Simulation summary

ordered Ga<sub>0.25</sub>Al<sub>0.75</sub>As (P-43m, No. 215); r²SCAN (remark: without LO-TO splitting); highest optical phonon frequency at Γ: 380 cm^-1
C<sub>6</sub>H<sub>16</sub>Cl<sub>2</sub>N<sub>2</sub> (P2<sub>1</sub>/c, No. 14); r²SCAN+rVV10 (remark: without LO-TO splitting); highest optical phonon frequency at Γ: 3129 cm^-1
SrCu<sub>3</sub>O<sub>4</sub> (Cmmm, No. 65); r²SCAN (remark: without LO-TO splitting); highest optical phonon frequency at Γ: 603 cm^-1
CuAuF5 (P-1); r²SCAN (remark: without LO-TO splitting); highest optical phonon frequency at Γ: 595 cm^-1
B4 MgO; r²SCAN (remark: without LO-TO splitting); highest optical phonon frequency at Γ: 539 cm^-1; vs experimental value: MgO (rocksalt, Fm-3m): highest zone-centre phonon = 396.5 cm⁻¹ (single crystal, 295 K, infrared reflectance)
C<sub>8</sub>H<sub>8</sub>Cl<sub>2</sub>CoN<sub>4</sub> (I4<sub>1</sub>22, No. 98); r²SCAN+rVV10 (remark: without LO-TO splitting); highest optical phonon frequency at Γ: 3225 cm^-1
Sr<sub>2</sub>Bi<sub>2</sub>O<sub>5</sub> (P2<sub>1</sub>/c, No. 14); r²SCAN (remark: without LO-TO splitting); highest optical phonon frequency at Γ: 607 cm^-1
Sc5TeSe4 (Immm); r²SCAN (remark: has imaginary modes; without LO-TO splitting); highest optical phonon frequency at Γ: 285 cm^-1
LiIO<sub>4</sub> (P2<sub>1</sub>/c, No. 14); r²SCAN (remark: without LO-TO splitting); highest optical phonon frequency at Γ: 896 cm^-1
NiC4O4·4H2O (C2/c); r²SCAN+U+rVV10 (remark: without LO-TO splitting); highest optical phonon frequency at Γ: 3684 cm^-1
CsAcMo<sub>2</sub>O<sub>8</sub> (P-3m1, No. 164); r²SCAN (remark: without LO-TO splitting); highest optical phonon frequency at Γ: 958 cm^-1
U2ZrS5 (Pnma); r²SCAN (remark: without LO-TO splitting); highest optical phonon frequency at Γ: 341 cm^-1
Rb2Cr2O7 (C2/c); r²SCAN (remark: without LO-TO splitting); highest optical phonon frequency at Γ: 1009 cm^-1
TiBr<sub>3</sub> (P-1, No. 2); r²SCAN+U+rVV10 (remark: without LO-TO splitting); highest optical phonon frequency at Γ: 297 cm^-1
ordered Sr<sub>0.5</sub>Ca<sub>0.5</sub>F<sub>2</sub> (P4/mmm, No. 123); r²SCAN (remark: without LO-TO splitting); highest optical phonon frequency at Γ: 378 cm^-1
CaNi<sub>4</sub>B (P6/mmm, No. 191); r²SCAN (remark: without LO-TO splitting); highest optical phonon frequency at Γ: 641 cm^-1
CoC6O2N6H8 (C2/m); r²SCAN+rVV10 (remark: has imaginary modes; without LO-TO splitting); highest optical phonon frequency at Γ: 3311 cm^-1
Ti<sub>6</sub>Ga<sub>2</sub>C (P4/mmm, No. 123); r²SCAN (remark: has imaginary modes; without LO-TO splitting); highest optical phonon frequency at Γ: 694 cm^-1
Ba<sub>2</sub>TaMoN<sub>5</sub> (Cmc2<sub>1</sub>, No. 36); r²SCAN (remark: without LO-TO splitting); highest optical phonon frequency at Γ: 940 cm^-1
Na2U2SiO8F2 (I41/amd); r²SCAN (remark: without LO-TO splitting); highest optical phonon frequency at Γ: 1057 cm^-1
MnTiO<sub>3</sub> (R3c, No. 161); r²SCAN+U (remark: without LO-TO splitting); highest optical phonon frequency at Γ: 773 cm^-1; vs experimental value: MnTiO3 (ilmenite, R-3): highest zone-centre phonon = 684 cm⁻¹ (ceramic, 300 K, Raman spectroscopy)
NaNbSe2 (P63/mmc); r²SCAN (remark: without LO-TO splitting); highest optical phonon frequency at Γ: 309 cm^-1
rocksalt InN; r²SCAN (remark: without LO-TO splitting); highest optical phonon frequency at Γ: 283 cm^-1; vs experimental value: InN (F-43m): highest zone-centre phonon = 457 cm⁻¹ (film, Raman scattering)
Ba<sub>3</sub>GaS<sub>4</sub>Br (Pnma, No. 62); r²SCAN+rVV10 (remark: without LO-TO splitting); highest optical phonon frequency at Γ: 390 cm^-1